DFT results

When Pt4Pd3Ir3H2 [P-4m2] is calculated with PBEsol, the volume is 13 Å³/atom.
When CaMgTi2O6 [R-3] is calculated with r2SCAN, the volume is 11 Å³/atom.
When AgCaLiK2 [P4/nmm] is calculated with r2SCAN, the volume is 42 Å³/atom.
When NiZnO2 [R-3m] is calculated with r²SCAN+U, the volume is 9 Å³/atom.
When Ga8Yb3 [Immm] is calculated with r2SCAN, the volume is 20 Å³/atom.
We ran r2SCAN on Ga3BO6 [Pna2_1] and found that its volume is 10 Å³/atom.
When Ga2Si2O7 [P-1] is calculated with r2SCAN, the volume is 11 Å³/atom.
When LiOH (P4/nmm) is measured, the volume is 9.08 Å³/atom (diffraction). When LiOH [I4_1/acd] is calculated with r2SCAN, the volume is 8 Å³/atom.
We ran r2SCAN on SnTlIF2 [Cm] and found that its volume is 27 Å³/atom.
As measured, YPtSb (F-43m) has a volume of 23.05 Å³/atom (diffraction). When YPtSb [P63mc] is calculated with r2SCAN, the volume is 22 Å³/atom.
When WTeO5 [P2/c] is calculated with r²SCAN+rVV10, the volume is 14 Å³/atom.
When AlTaB4 [P6/mmm] is calculated with r2SCAN, the volume is 9 Å³/atom.
We ran r2SCAN on BeTc2 [I4/mmm] and found that its volume is 12 Å³/atom.
We ran r²SCAN+rVV10 on RhPtSeBr5 [P-1] and found that its volume is 26 Å³/atom.
We ran r²SCAN+rVV10 on HgCu2Zr [Fm-3m] and found that its volume is 16 Å³/atom.
We ran r2SCAN on LiMg2In2 [Cmcm] (no spin) and found that its volume is 22 Å³/atom.
We ran r2SCAN on W2Sr3O9 [R-3c] and found that its volume is 13 Å³/atom.
In experiments on PtSn4 (Ccce), the volume is 23.39 Å³/atom (diffraction). When PtSn4 [Ccce] is calculated with r2SCAN, the volume is 24 Å³/atom.
We ran r²SCAN+rVV10 on Ca3GeSe4 [Pmn2_1] and found that its volume is 26 Å³/atom.
When BiReNb4Ti2 [Pmmm] is calculated with r2SCAN, the volume is 18 Å³/atom.
We ran r²SCAN+rVV10 on BiLi3S3 [P2_1/m] and found that its volume is 20 Å³/atom.
When Al5Hf [Cmmm] is calculated with r2SCAN, the volume is 17 Å³/atom.
When BiPbPd2Rb [Cmcm] (without spin polarization) is calculated with r2SCAN, the volume is 29 Å³/atom.
Experimentally, Y3Au2 (P4/mbm) has a volume of 25.38 Å³/atom (293 K, diffraction). We ran LDA on Y3Au2 [P4/mbm] and found that its volume is 24 Å³/atom.
We ran rev-vdW-DF2 on Na3HO [R-3m] and found that its volume is 15 Å³/atom.
When SrAu2Al2 [I4/mmm] is calculated with r2SCAN, the volume is 22 Å³/atom.
We ran r²SCAN+rVV10 on NaLiBe2F6 [P42/nnm] and found that its volume is 18 Å³/atom.
We ran r2SCAN on BiPb3Rb3O6 [R3] and found that its volume is 26 Å³/atom.
We ran r2SCAN on RbBiSbF7 [Pmn21] and found that its volume is 18 Å³/atom.
When NbNaN2 [Cm] is calculated with r²SCAN+rVV10, the volume is 12 Å³/atom.
We ran PBEsol on Li5K2Sb2 [P-3m1] and found that its volume is 28 Å³/atom.
When ZrMo [Pm-3m] is calculated with r2SCAN, the volume is 19 Å³/atom.